Simulation summary

CaAt2 (P-3m1) by PET-MAD-S 1.6+D3(BJ) (machine-learned potential) -> mean atomic volume 42 Å³ per atom
Ti-Al compound TiAl2 (Cmmm), at 1.5 GPa by r²SCAN -> mean atomic volume 16 Å³ per atom; vs measured: TiAl2 (Cmmm) at ambient pressure: volume = 16.09 Å³/atom (diffraction)
Cu2MoO4 (Fd-3m) by r²SCAN -> mean atomic volume 11 Å³ per atom
Ni3Se2 (Cmcm) by r²SCAN -> mean atomic volume 14 Å³ per atom; vs measured: Ni3Se2 (R32): volume = 15.22 Å³/atom (diffraction)
Hf5Ga2N3 (hafnium gallium nitride) (R-3m) by r²SCAN -> mean atomic volume 15 Å³ per atom
In6AlAs6P (R3m), -1% biaxial strain in the (0001) plane by GGA-PBEsol -> mean atomic volume 27 Å³ per atom
VRh3 (Pm-3m) by LDA -> mean atomic volume 13 Å³ per atom; vs measured: volume = 13.66 Å³/atom (diffraction)
U-Ru-Rh-Sn compound U3RuRh2Sn3 (P-6) by MACE-MPA-0 (machine-learned potential) -> mean atomic volume 21 Å³ per atom
Nb-Ru-Mo compound NbRu4Mo5 (P4/mmm) by GAM -> mean atomic volume 15 Å³ per atom
La2PtAuGa4Al8 (I4/mmm) by vdW-DF3-opt1 -> mean atomic volume 19 Å³ per atom
Ti4C3Pb (R-3m) by r²SCAN -> mean atomic volume 13 Å³ per atom
InSb4Te7 (P-3m1), (0001) in-plane biaxial strain of +0.8% by r2SCAN+D3(BJ) -> mean atomic volume 32 Å³ per atom